DFT results

1. PtGeS [Pca21]: an independent-particle absorption spectrum (r²SCAN, shifted to HSE06's gap) (remark: by direct transitions alone, 0.58 eV above the indirect gap) photon energy at which absorption reaches 1 per μm 1.96 eV
2. AuK2 [Fm-3m, No. 225]: r²SCAN volume 41.7 Å³ per atom
3. Tb3CuGeO7 [P63]: r²SCAN largest coupling of a longitudinal thickness vibration 31.0 %, largest longitudinal piezoelectric strain coefficient 79.6 pC/N, largest longitudinal piezoelectric stress coefficient 2.71 C/m², largest transverse coefficient e31,f of a clamped film 2.82 C/m², largest longitudinal piezoelectric voltage coefficient 227.0 mV m/N, largest harvesting figure e31,f²/ε 33.8 GPa
4. TiSe3 [P21/m, No. 11], temperature: 600, doping: 21: r²SCAN two-signed Seebeck coefficient at 600 K 62 μV/K
5. perovskite ZrBaS3: r²SCAN electronic permittivity 8.29
6. PdNa2S2 [Cmc21, No. 36]: HSE computed band gap 2.03 eV
7. PaC [Fm-3m]: r²SCAN density 12.27 g/cm³, energy above competing phases -52 meV/atom, cohesive energy 7.57 eV/atom, states at Fermi level 0.77 per eV per atom
8. BiCl3 [Pnma, No. 62]: r²SCAN net moment 0.00 μB per atom
9. Sr2PtCuAs2 [P-6m2]: phonons alone in r²SCAN, at 300 K mean free path of electrons at 300 K in r2SCAN 7.1 nm
10. ScCl2 [P-3m1, No. 164]: r²SCAN+rVV10, for its lowest face surface energy 0.12 J/m², work function 3.50 eV
11. baddeleyite (ZrO2): r²SCAN+rVV10 largest Brillouin figure n⁷p²/ρv 230.4 10⁻⁹ m² s/kg, change of the mean refractive index with pressure 2.62 10⁻³ per GPa, largest stress-optic coefficient 11.8 per TPa, largest acousto-optic figure of merit for longitudinal sound 3.21 10⁻¹⁵ s³/kg
12. GaAg2BSe4 [Pc, No. 7]: r²SCAN+rVV10 computed least direct gap 1.44 eV
13. Hg2Zn2S3O12 [C2/c, No. 15]: r²SCAN electronic permittivity by r2SCAN 3.22
14. Ga7Zn2Pd4Li5 [P-3m1, No. 164]: r²SCAN computed band gap 0.00 eV
15. ThTe3 [P21/m, No. 11]: optB88-vdW volume 36.1 Å³ per atom
16. AgC2N3 [P3121, No. 152]: r²SCAN+rVV10 volume 13.3 Å³ per atom [lab value: AgC2N3 (Pnma): volume 14.53 Å³/atom (diffraction)]
17. B2TeO6 [P21/c, No. 14]: r²SCAN density 4.15 g/cm³, energy above competing phases 15 meV/atom, cohesive energy 5.33 eV/atom
18. TiBa2GeO6 [Fm-3m, No. 225]: an independent-particle absorption spectrum (r²SCAN, shifted to G0W0's gap) photon energy at which absorption reaches 1 per μm 4.50 eV, birefringence at 230 nm 0.000, refractive index at 230 nm 2.81, computed height of the onset of absorption above the band gap 0.07 eV
19. AlGa3Ba2 [Cm, No. 8]: r²SCAN volume 26.0 Å³ per atom
20. AuKF4 [I4/mcm, No. 140]: r²SCAN+rVV10 energy of formation -1.97 eV per atom
21. MgNbN2 [P63/mmc]: r²SCAN largest atomic moment 0.30 μB, magnetisation 0.00 T, size of the spin polarisation at Fermi level 0.0 %, lead of parallel spins over the best other order -6 meV per magnetic atom
22. LiBF4 [I41/amd]: r²SCAN electronic permittivity 1.89, lowest optical vibration 62 cm⁻¹, highest vibration at Γ, with the longitudinal shift 1215 cm⁻¹, polar coupling factor 1/ε∞ − 1/ε0 0.474
23. NiPtS2 [Pmmm]: r²SCAN computed band gap 0.00 eV
24. AuSb7Te2 [R-3m, No. 166]: GGA-PBEsol density 7.79 g/cm³, states at Fermi level 0.53 per eV per atom
25. tetragonal LuLiF4: r²SCAN mean lattice thermal conductivity with one isotope of each element at 300 K by the Boltzmann equation in r2SCAN 5.34 W/(m K), share of the heat-carrying phonons' scattering that is by four-phonon collisions at 300 K by the Boltzmann equation in r2SCAN 6 %
26. Pb2BaF6 [P-3m1, No. 164]: r²SCAN net moment 0.00 μB per atom
27. SnPbS2 [R-3m, No. 166]: r²SCAN density 6.32 g/cm³, energy above competing phases 55 meV/atom, cohesive energy 3.52 eV/atom [lab value: SnPbS2 (teallite, Pnma): density 6.36 g/cm³ (measured specific gravity)]
28. K3TaO8 [I-42m, No. 121]: r²SCAN computed least direct gap 4.11 eV
29. Hg3BF5 [I-4, No. 82]: optB86b-vdW net moment 0.00 μB per atom
30. AsSI [Pna21]: r²SCAN+rVV10 energy of formation -0.20 eV per atom
31. Mg3Sc [Fm-3m, No. 225]: PBEsol with the coupling to phonons Sommerfeld coefficient γ 6.44 mJ/(mol K²)
32. Bi2YO3Cl3 [P21/m, No. 11]: HSE computed band gap 4.36 eV